Computed values

We ran r²SCAN on the (101) TiRu₃Al₂ surface (P4/mmm) (11.4 Å thick) and found that its work function Φ is 4.20 eV.
When a neutral vacancy on the Mg sublattice in ordered Ba₀.₅Ca₀.₅Mg₀.₅Zn₀.₅ (F4̄3m) (supercell of 32 atoms) is calculated with optB88-vdW, the average DOS within approximately ±0.4 eV of the Fermi level is 0.855 states/eV per atom.
We ran r²SCAN on TaIr (P4/mmm) and found that its average DOS within approximately ±0.4 eV of the Fermi level is 0.710 states/eV per atom.
When a neutral Ta vacancy (next to 5 Si, 4 Ta and 6 Ti) in Ti5Ta5Si6 (Amm2) (32-atom cell, from the pure elements) is calculated with GGA-PBEsol, the E_f is 3.09 eV.
We ran r²SCAN+SOC on the (0001) Ba₃IrC₃N₃ surface (P6₃/m) (11.4 Å thick) and found that its surface formation energy is 0.60 J m-2.
We ran WC on the (010) surface of Mg2ZnSi (Amm2) (9.7 Å film) and found that its work function Φ is 3.78 eV.
In experiments on ZnTiO3 (R-3), the band gap is 3.1 eV. We ran r²SCAN on LiNbO3-type ZnTiO₃ (R3c) and found that its computed widest band gap in the vicinity of the Fermi level is 3.225 eV and its computed energy gap between occupied and unoccupied states is 3.225 eV.
We ran r²SCAN on LuZrCoNiAl (Pmm2) and found that its formation enthalpy is -0.45 eV per atom.
We ran PET-OMat-S (machine-learned potential) on LaScCuNi3 (P3m1) and found that its average volume per atom is 17.2 Å³ per atom.
We ran WC on Bi substituting for Si in B2 FeSi (1/16 substitution) (remark: doubtful: the average over energy may be far from the value at the Fermi level itself, and can even change the other way) and found that its average DOS within approximately ±0.4 eV of the Fermi level is 0.651 states/eV per atom.
When the (0001) Nb₂W₅ surface (R3̄m) (19.3 Å thick) is calculated with GGA-PBEsol, the average DOS within approximately ±0.2 eV of the Fermi level is 0.662 states/eV per atom.
When the (100) surface of BaCu2Si (Pmmn) (6.2 Å film) is calculated with GGA-PBEsol, the work function Φ is 3.31 eV.
We ran LDA on the (100) beta-KBH₄ surface (4.6 Å thick) and found that its electron affinity χ is 1.46 eV.
When a neutral Te-on-Cd antisite in ordered Cd₀.₂₅Hg₀.₇₅Se₀.₇₅Te₀.₂₅ (R3m) (supercell of 32 atoms) is calculated with r²SCAN, the mean outward relaxation of the nearest neighbours around the defect is 0.105 Å and the largest atomic shift in the host crystal is 0.251 Å.
In experiments on MgCu2SiS4 (Pmn21), the band gap is 3.2 eV (powder, UV/Vis/NIR diffuse reflectance). We ran RS-DDH on wurtzite-stannite MgCu₂SiS₄ and found that its computed widest band gap in the vicinity of the Fermi level is 3.182 eV and its computed energy gap between occupied and unoccupied states is 3.182 eV.
Measurements on LiO (P63/mmc) find an optical gap of 3.0 eV (powder, 295 K, UV/Vis diffuse reflectance). When hexagonal LiO (P63/mmc) is calculated with HSE03, the computed widest band gap in the vicinity of the Fermi level is 4.373 eV and the computed energy gap between occupied and unoccupied states is 4.373 eV.
We ran GGA-PBEsol on the (0001) Fe₃Ni surface (R3̄m) (4.8 Å thick) and found that its net spin moment is 2.18 μ_B/atom.
We ran r²SCAN+SOC on the (110) CuPtSb surface (F4̄3m) (6.4 Å thick) and found that its work function Φ is 4.79 eV.
We ran rMS-RPBEl on the (110) Y₃ScAg₂ surface (P4/mmm) (10.1 Å thick) and found that its average DOS within approximately ±0.2 eV of the Fermi level is 1.077 states/eV per atom.
When Zn substituting for B in Ga2BAs2Sb (Cm) (1 in 5) is calculated with HSE06, the computed widest band gap in the vicinity of the Fermi level is 1.306 eV and the computed energy gap between occupied and unoccupied states is 0.000 eV.
When the (100) surface of Cd3Hg2S4Se (I-4m2) (4.2 Å film) is calculated with r²SCAN+D3(BJ), the electron affinity χ is 3.95 eV.
We ran rev-vdW-DF2 on As substituting for Sb (next to 3 Hf and 2 Mo) in HfMoSb₄ (Cm) (1/32 substitution) (remark: doubtful: it includes the strain energy of another functional's geometry) and found that its substitutional energy is -0.29 eV.
When a neutral vacancy on the Se sublattice (site 2 of 8) in ordered Ta₀.₅Nb₀.₅WSe₄ (P3m1) (36-atom supercell, elemental reference states) is calculated with OFR2 (remark: doubtful: it includes the strain energy of another functional's geometry), the E_f is 3.54 eV.
We ran optB88-vdW on the (110) Hf₄MoPd surface (P4/mmm) (7.0 Å thick) and found that its computed Eg is 0.00 eV.